tetragonal BaCdIn3 in I-4m2, no. 119 by r²SCAN → mean atomic volume 29.4 A^3/atom
tetragonal In5GaS8 in I-4, no. 82, at 6 gigapascals by r2SCAN+SOC → density of states N(E) averaged over approximately E_F ± 0.4 eV 0.181 states/eV per atom
tetragonal CdSiN2 in I-42d, no. 122, at 2 gigapascals by r²SCAN → calculated band-gap energy 2.26 eV
orthorhombic LaTaN2O in Pmc21, no. 26 by vdW-DF3-opt2 → hole eff. mass (directional harmonic avg.) 1.399 m_0
orthorhombic Mg2Cd3S4Se in Imm2, no. 44, keeping the Mg2Zn3S4Se lattice by PBEsol → calculated band-gap energy 1.98 eV
tetragonal Mg2CdZnTe4 in P-4m2, no. 115, +1% equibiaxial strain in (110) by SCAN → calculated band-gap energy 1.79 eV
monoclinic CdN6 in C2, no. 5, +2.4% axial strain along [100] at fixed cross-section by PBEsol → frequency of the lowest Γ-point optical mode (negative values denote imaginary frequencies) 47.69 cm^-1, ⟨ε_∞⟩ 3.417, orientationally averaged refractive index in the long-wavelength limit 1.849
tetragonal Ge2SSe in I-42d, no. 122 by PBEsol → density of states N(E) averaged over approximately E_F ± 0.2 eV 0.372 states/eV per atom
tetragonal Na2ZnO2 in I4/mmm, no. 139 by SevenNet-0 (machine-learned potential) (remark: without LO-TO splitting) → top zone-centre optical mode 683 cm^-1
rhombohedral SrClBr in R-3m, no. 166, +0.5% equibiaxial strain in (11-20) by LDA → ΔE vs. the undeformed cell 0.178 meV atom⁻¹, mean in-plane stress (negative in compression) 0.254 GPa
CdI2-type SiS2 in P-3m1, +3.6% shear strain between [11-20] and [0001] by optB88-vdW → calculated lowest direct bandgap 1.947 eV
orthorhombic LiCuIn2Te2Se2 in Fmm2, no. 42 by TASK → effective mass of electrons 0.24 m_0
tetragonal IrWO4 in I41md, no. 109 by r²SCAN → mass density 11.01 g/cm3, mean nearest-neighbour distance 1.959 Å, unit-cell edge length a 6.472 Å, lattice parameter c 6.340 Å, average nearest-neighbor distance at the 6-coordinate Ir site 2.032 Å
SrHfAu2 in P4/mmm by HSE06 (remark: without LO-TO splitting) → top zone-centre optical mode 133 cm^-1
monoclinic BaSrLa2Zn4Si4 in C2/m, no. 12 by HSE06 → calculated band-gap energy 0.00 eV
triclinic CaMgTl2BrCl5 in P1, no. 1, at 4 gigapascals by PBEsol → calculated band-gap energy 3.41 eV
WMoTaC3 in P-6 by PBEsol → C33 876.6 GPa, C44 223.3 GPa, Poisson's ratio from the Hill-averaged bulk and shear moduli 0.238, isotropic aggregate V_P 7.151 km/s, shear sound speed (polycrystalline) 4.191 km/s, Debye temperature derived from elastic moduli 630.5 K
cubic ZrNbV4 in F-43m, no. 216, uniaxial strain ε = -1% along [111] by r²SCAN → density of states N(E) averaged over approximately E_F ± 0.2 eV 1.804 states/eV per atom, ΔE vs. the undeformed cell -0.059 meV atom⁻¹, tension-positive uniaxial stress 0.041 GPa
ceria (CeO2) in Fm-3m, no. 225, uniaxial strain ε = +0.8% along [110] by r²SCAN → mean atomic volume 13.4 A^3/atom; vs experimental value: unstrained CeO2 (Fm-3m): volume 13.20 Å³/atom (diffraction)
monoclinic Sr2CN2Cl2 in C2/m, no. 12 by PBEsol → mean atomic volume 20.7 A^3/atom; vs experimental value: volume 20.98 Å³/atom (diffraction)
Cs2SeCl4Br2 in I4/mmm, +3% biaxial strain in the (001) plane, other dimensions held by r²SCAN → mean nearest-neighbour distance 2.769 Å, min. Cl–1NN distance 2.433 Å, largest Cl–ligand distance in the first coordination shell 2.433 Å
orthorhombic TaVGa in Imma, no. 74, -1% equibiaxial strain in (100) by r2SCAN-L → density of states N(E) averaged over approximately E_F ± 0.2 eV 0.709 states/eV per atom
trigonal HfZr2TaN4 in P3m1, no. 156 by r²SCAN → mean atomic volume 11.5 A^3/atom
tetragonal Ti5Cu3 in P4/mmm, no. 123 by r²SCAN → density of states N(E) averaged over approximately E_F ± 0.2 eV 0.785 states/eV per atom
monoclinic MgB2Se2S2 in Cm, no. 8 by LDA → mixing enthalpy with respect to I4/m MgB2S4 and I4/m MgB2Se4 5.251 meV atom⁻¹
orthorhombic Mg2Cd3Se2Te3 in Imm2, no. 44 by PBEsol → hole eff. mass (directional harmonic avg.) 0.271 m_0, VRH shear modulus G 13.49 GPa, VRH Young's modulus 36.63 GPa, Poisson's ratio from the Hill-averaged bulk and shear moduli 0.357, isotropic aggregate V_P 3.510 km/s
trigonal RuCuNiAl3 in P3m1, no. 156 by PET-OMat-S (machine-learned potential) (remark: without LO-TO splitting) → top zone-centre optical mode 333 cm^-1
tetragonal CsKRb2Mg4P4 in I4mm, no. 107 by PBEsol → mean atomic volume 26.4 A^3/atom
monoclinic Ca3AlGa2Si2NbO14 in C2, no. 5, uniaxial strain ε = +0.5% along [100] by PBEsol → low-frequency dielectric constant 26.1
orthorhombic KIn2Br3 in Immm, no. 71 by r²SCAN → mean atomic volume 36.4 A^3/atom
rhombohedral TiRu2Al in R-3m, no. 166, keeping the MnRu2Al lattice by PBEsol → density of states N(E) averaged over approximately E_F ± 0.4 eV 0.765 states/eV per atom, largest normal-mode wavenumber at the simulation cell's Brillouin-zone center 370.8 cm^-1
rhombohedral SnGeSeTe in R3m, no. 160, at 1 gigapascals by r²SCAN → volumetric strain -3.148 %